DFT results

At the DFT (r2SCAN) level, orthorhombic AuGa (space group Pnma) shows a N(E) within ~0.2 eV of EF of 0.208 states/eV per atom.
According to PBE+U, hexagonal KNa3GdPb6 (space group P63/mmc) has a mean atomic volume of 33.0 Å³/atom.
At the DFT-PBEsol level, GaB3N2As2 (space group P3m1) shows an enthalpy of formation of -0.04 eV per atom.
At the PBE+SOC level, an isolated sheet of TiSnTe4 shows an E_vac − EF of 4.96 eV.
At the PET-OMat-S (machine-learned potential) level, rhombohedral Hf3Ti2N5 (space group R-3m) (+1% uniaxial strain along [0001]) shows a mean atomic volume of 11.0 Å³/atom.
At the DFT-PBE level, CsCl-type cobalt monosilicide (space group Pm-3m) (remark: doubtful: it includes the strain energy of another functional's geometry) shows a relative energy vs. the P213 polymorph of 208.4 meV per atom.
At the vdW-DF level, chalcopyrite MgSnAs2 (space group I-42d) shows a Hill-averaged shear modulus GH of 20.92 GPa, a polycrystalline Young's modulus (Hill) of 53.31 GPa, a second-order elastic constant C11 of 58.20 GPa, a second-order elastic constant C12 of 29.80 GPa and a second-order elastic constant C13 of 30.36 GPa.
At the PET-OMat-S (machine-learned potential) level, monoclinic Co2AgCu (space group P2/m) shows a bulk modulus of 146 GPa.
At the DFT-PBEsol level, an isolated sheet of HfSTe (on the lattice of MoSTe) shows a N(E) within ~0.2 eV of EF of 1.103 states/eV per atom.
At the DFT (LDA) level, alpha-germanium(IV) nitride (-2.4% biaxial strain in the (0001) plane) shows a mean atomic volume of 11.6 Å³/atom.
At the hybrid DFT (HSE06) level, a sheet of InSe (+4.8% biaxial strain in its plane) shows an IP of 6.23 eV.
According to r²SCAN+rVV10, trigonal Li2HgGa2As (space group P3m1) has a N(E) within ~0.2 eV of EF of 0.168 states/eV per atom.
At the PET-OMAD-S (machine-learned potential) level, wurtzite MgO (space group P63mc) (remark: without LO-TO splitting) shows a highest optical phonon frequency at Γ of 524 cm-1. Experimentally, MgO (rocksalt, Fm-3m) has a highest zone-centre phonon of 396 cm⁻¹ (single crystal, 300 K, infrared spectroscopic ellipsometry).
At the DFT-PBEsol level, tetragonal Ag2In2IClBr2 (space group P4mm) (remark: without LO-TO splitting) shows a highest optical phonon frequency at Γ of 183 cm-1.
According to DFT-PBEsol, tetragonal FeRu (space group P4/mmm) (+1% uniaxial strain along [100]) (remark: doubtful; without LO-TO splitting) has a highest optical phonon frequency at Γ of 163 cm-1.
According to PET-OMat-S (machine-learned potential), hexagonal WN (tungsten mononitride) (space group P63/mmc) has a minimum optical phonon frequency ω_min at the Γ point (imaginary modes negative) of 105.7 cm-1.
At the DFT-PBE level, monoclinic In2GaAlO6 (space group Cm) (+3% biaxial strain in the (001) plane) shows a cell length a of 13.01 Å, a lattice constant b of 3.335 Å, a cell parameter along the c axis of 6.000 Å, a mass density of 5.488 g/cc, an average nearest-neighbor distance of 1.938 Å and a min. Ga–1NN distance of 1.928 Å.
At the DFT (r2SCAN) level, Fe4Ni (space group R-3m) (at 6 GPa) shows a calculated band-gap energy of 0.00 eV.
At the LAK level, orthorhombic MnFePtCo5 (space group Pmmm) shows a magnetization M of 2.02 μB/atom.
At the SevenNet-0+D3(BJ) (machine-learned potential) level, hexagonal WMoS4 (space group P-6m2) (at 1 GPa) (remark: without LO-TO splitting) shows a highest optical phonon frequency at Γ of 429 cm-1.
According to DFT-PBEsol, orthorhombic CuBiO2 (space group Immm) has a calculated lowest direct bandgap of 0.650 eV.
At the PW91 level, orthorhombic Hf4CN2 (space group Cmme) shows a mean atomic volume of 13.8 Å³/atom.
At the optB86b-vdW level, cubic BZO (started as P4mm) (remark: doubtful: it includes the strain energy of another functional's geometry) shows a relative energy vs. the P63/mmc polymorph of -66.80 meV per atom.
At the PBE+U level, an isolated sheet of MnBiSbTe4 (+1.2% biaxial strain in its plane) shows a magnetization M of 0.71 μB/atom.
At the DFT-PBEsol level, trigonal WSiC2 (space group P3m1) shows an enthalpy of formation of 0.25 eV per atom.
According to r²SCAN+D3(BJ), orthorhombic SrHgPBr (space group Pmm2) (-1% uniaxial strain along [010]) has a calculated band-gap energy of 0.63 eV.
According to PET-OMat-S (machine-learned potential), a sheet of MoSeTe (+0.75% uniaxial strain in its plane, at right angles to a shortest lattice vector) has a minimum optical phonon frequency ω_min at the Γ point (imaginary modes negative) of 132.4 cm-1.
At the DFT (r2SCAN) level, tetragonal MoNi (space group P4/mmm) shows a N(E) within ~0.2 eV of EF of 1.005 states/eV per atom and an avg. Fermi velocity vF of 4.044 10⁵ m/s.
According to rev-vdW-DF2, rutile VO2 (space group P42/mnm) (+1.2% biaxial strain in the (001) plane) has a magnetization M of 0.33 μB/atom.
According to DFT (r2SCAN), cubic SrNbO3 (space group Pm-3m) (at 20 GPa) has a mean atomic volume of 12.1 Å³/atom. When SrNbO3 (Pnma) at ambient pressure is measured, the volume is 13.07 Å³/atom (diffraction).
According to PET-OMat-S (machine-learned potential), rhombohedral V7Fe6 (space group R-3m) has a minimum optical phonon frequency ω_min at the Γ point (imaginary modes negative) of 102.3 cm-1.
At the DFT (r2SCAN) level, β-manganese pyrovanadate (space group C2/m) (-1.5% uniaxial strain along [100]) shows a harmonic mean of the directional hole effective masses of 0.604 m_e, a maximum site-projected spin moment of 4.347 μ_B, an energy relative to the unstrained structure of 0.938 meV per atom and a uniaxial normal stress (compression negative) of -1.625 GPa. As measured, unstrained Mn2V2O7 (alpha, triclinic, P-1) has an ordered moment of 5.19 μB (single crystal, for Mn, 4 K, single-crystal neutron diffraction refinement).